[r²SCAN] MgZn2-type Al2Hf: mean atomic volume = 17.0 Å^3/atom
[r²SCAN] ScPdBi intermetallic in P6_3/mmc: mean atomic volume = 21.2 Å^3/atom
[r²SCAN+rVV10] LiMgAs in P4/nmm: mean atomic volume = 20.1 Å^3/atom
[r²SCAN] TaFe2 in P63/mmc: mean atomic volume = 13.5 Å^3/atom
[r²SCAN] VNiRh2 intermetallic in R-3m: mean atomic volume = 12.8 Å^3/atom
[r²SCAN] Zr2CN in R-3m: mean atomic volume = 12.6 Å^3/atom
[r²SCAN] Tm2In3 intermetallic in P4/m: mean atomic volume = 24.9 Å^3/atom
[r²SCAN+rVV10] As2Se3 in C2/m: mean atomic volume = 24.2 Å^3/atom; vs measured: volume 23.13 Å³/atom (diffraction)
[r²SCAN] MnFeCo2 in Fm-3m: mean atomic volume = 11.5 Å^3/atom
[r²SCAN] kesterite ZnAg2SiSe4: mean atomic volume = 24.1 Å^3/atom
[PBE0] Mn5O8 in C2/m: mean atomic volume = 10.4 Å^3/atom; vs measured: volume 10.42 Å³/atom (diffraction)
[r²SCAN] Al2MgGeN4 in I-42m: mean atomic volume = 11.0 Å^3/atom